EuZnGe [P63/mmc] by r2SCAN -> theoretical density 7.06 g/cm3, decomposition energy (negative if stable) -76 meV per atom, cohesive energy (E_coh) 3.18 eV/atom, D(E_F) 0.52 per eV per atom
LaYTi2O6 [P21/m] by r2SCAN -> largest atomic magnetic moment 0.61 μ_B, net magnetization 0.00 T, magnetic energy difference ΔE = E_other − E_FM (lowest-energy other order) -1 meV per magnetic atom
Rb2WNF5 [I4mm, tetragonal] by r2SCAN -> net spin moment 0.0 μ_B/atom
FeS16 [P-4, tetragonal] by PBE -> volume per atom 58 Å3/atom
TlCuTiTe3 [P21/m, monoclinic] by HSE06 -> theoretical minimum direct energy gap 0.57 eV
RbMnN2 [Fd-3m] by r2SCAN -> theoretical density 4.45 g/cm3, decomposition energy (negative if stable) 21 meV per atom, cohesive energy (E_coh) 3.73 eV/atom, D(E_F) 0.43 per eV per atom
CaYCuS3 [Cmcm] by HSE06 -> theoretical E_g 2.1 eV
SrRhF6 [R-3m] by r2SCAN (remark: the magnetic order is undecided) -> largest atomic magnetic moment 0.58 μ_B, net magnetization 0.11 T, magnetic energy difference ΔE = E_other − E_FM (lowest-energy other order) 0.0 meV per magnetic atom
Ba(OH)2·3H2O [Pm, monoclinic] by r2SCAN+rVV10 -> volume per atom 8 Å3/atom [experiment: BaH8O5 (Pnma): volume = 9.28 Å³/atom (diffraction)]
KSbSe2 [C2/c, monoclinic] by PBE -> formation energy -0.7 eV/atom
Ba5AuSb3 [P63/mcm, hexagonal] by r2SCAN -> theoretical minimum direct energy gap 0.21 eV
K13Fe4O17 [P-1, triclinic] by r2SCAN+U -> theoretical density 2.69 g/cm3, decomposition energy (negative if stable) 75 meV per atom
Na4P2S7 [Cm, monoclinic] by HSE06 -> theoretical minimum direct energy gap 3.28 eV
(H3O)UO2(PO4) [P21/c] by PET-OMat, harmonic, on a structure that the potential relaxed and DFT didn't -> lowest Γ-point optical phonon frequency from a machine-learned potential (negative if imaginary) 35 1/cm, maximum phonon frequency at Γ from a machine-learned interatomic potential (no NAC) 3065 1/cm, lowest cell-doubling zone-boundary phonon frequency (MLIP, imaginary modes shown as negative) 16 1/cm, MLIP minimum phonon frequency ω_min (negative if imaginary, otherwise 0) 0 1/cm, highest phonon frequency from a machine-learned interatomic potential 3088 1/cm, first moment of the normalised phonon DOS from a machine-learned potential 707 1/cm
SmTl3 [Pm-3m, cubic] by PBE (remark: 4f moments left out) -> net spin moment 0.0 μ_B/atom
NaBaRh [Cmcm, orthorhombic] by r2SCAN+rVV10 -> formation energy -0.1 eV/atom